Simulation summary

formula  space group  case  theory  remark  result  lab value
MgO2Sn  No. 99  -  r2SCAN  -  calculated bandgap 1.8 eV  -
BaO6PbZr2  No. 123  uniaxially strained by -4.5% along [110], zero transverse strain  LDA  doubtful  hole effective mass (harmonic mean over directions) 1.408 mₑ; elastic strain energy 29.93 meV/atom  -
PaOBr3  C2/m  +3.6% shear strain between [100] and [010]  LAK  doubtful  hole effective mass (harmonic mean over directions) 2.108 mₑ  -
Cu2S2Se2W  No. 42  -  PBE+D3(BJ)  -  calculated bandgap 1.2 eV  -
Heusler Ni2MnSn  Fm-3m  -  PBEsol  -  net spin moment 1.0 μ_B/atom  saturation moment per atom 1 μB (L2_1 Heusler, 3 K, SQUID M(H) extrapolated from 7 T)
molybdenum mononitride  No. 194  under 4 GPa  PBE  -  average volume per atom 10 Å^3/atom  MoN (P63mc) at ambient pressure: volume 10.01 Å³/atom (diffraction)
Ti2RhCu  P4/mmm  -  r2SCAN  doubtful: it includes the strain energy of another functional's geometry  E_form -0.4 eV atom⁻¹  -
GePd2Pt2Si3  No. 6  -  PBEsol  -  average volume per atom 15 Å^3/atom  -
InAlSb2  I-42d  +3% biaxial strain in the (001) plane, other dimensions held  PBE+D4  without LO-TO splitting  maximum zone-center phonon frequency (no LO-TO splitting) 287 cm⁻¹  -
Al5Ta3  No. 47  -  PBE  -  average volume per atom 16 Å^3/atom  -
PtSi4Ti2Zr  No. 6  under uniaxial strain of +3% in the [010] direction  PBE  -  electronic density of states near the Fermi level (within about 0.2 eV) 0.455 states/eV per atom; elastic strain energy 4.755 meV/atom; applied uniaxial stress (σ > 0 for tension) 3.417 GPa  -
SiSn7  No. 156  (10-10)-plane biaxial strain: -0.75%  PET-OMAD-S (machine-learned potential)  -  elastic strain energy 0.833 meV/atom; average of the two in-plane principal stresses (tension taken as positive) -0.559 GPa  -
AlN5Sc4  No. 12  -  PBE  -  ρ 4.207 g/cc; nearest-neighbor distance averaged over all atoms 2.187 Å; unit cell dimension a 10.39 Å; length of lattice vector b 3.136 Å; cell length c 7.682 Å; β (conventional cell) 119.2 °  -
N5Ti4V  No. 166  -  MACE-MPA-0 (machine-learned potential)  -  incompressibility 240 GPa  -
MoNi2Al  Fm-3m  -  LDA  -  electronic density of states near the Fermi level (within about 0.2 eV) 0.802 states/eV per atom; avg. Fermi velocity vF 3.352 10⁵ m/s  -
barium antimonate  No. 162  -  PBEsol  -  unit cell dimension a 5.347 Å; cell length c 5.776 Å; ρ 5.537 g/cc; nearest-neighbor distance averaged over all atoms 2.089 Å; shortest bond length from O to its first coordination sphere 2.013 Å; first-shell O bond distance (max.) 2.013 Å  a = 5.304, c = 5.76 Å (lower of two quoted experimental values)
MoN2Ti  No. 123  -  PBE  -  average volume per atom 10 Å^3/atom  -
CdCrTe2  No. 160  -  PET-OMat-S (machine-learned potential)  -  G_VRH 8.16 GPa; Hill Young's modulus EH 22.85 GPa; elastic stiffness c11 53.22 GPa; elastic stiffness c12 33.24 GPa; elastic stiffness c13 29.49 GPa; elastic stiffness c33 50.46 GPa  -
AlCo6Ir2Ta3  No. 8  -  PET-OMat-S (machine-learned potential)  -  min. optical phonon freq. at Γ (imag. as negative) -69.40 cm⁻¹  -
WMo3O12  Pm  -1.5% uniaxial strain along [100]  vdW-DF-cx  -  hole effective mass (harmonic mean over directions) 1.696 mₑ  -
Al3N7Sc4  No. 166  (0001)-plane biaxial strain: -4.5%  r2SCAN  -  out-of-plane strain normal to (0001) 1.618 %  -
bismuth scandate  No. 161  -  HSEsol  -  calculated smallest direct gap 4.215 eV  -
NaCl-type germanium selenide  -  -  r2SCAN+rVV10  -  calculated bandgap 0.2 eV  GeSe (Pnma): band gap 1.13 eV (single crystal, room-temperature absorption)
Sn2GeSiO8  Imm2  -1.2% biaxial strain in the (001) plane  rigid-ion Morse (force field)  -  elastic strain energy 4.209 meV/atom; average of the two in-plane principal stresses (tension taken as positive) -5.487 GPa  -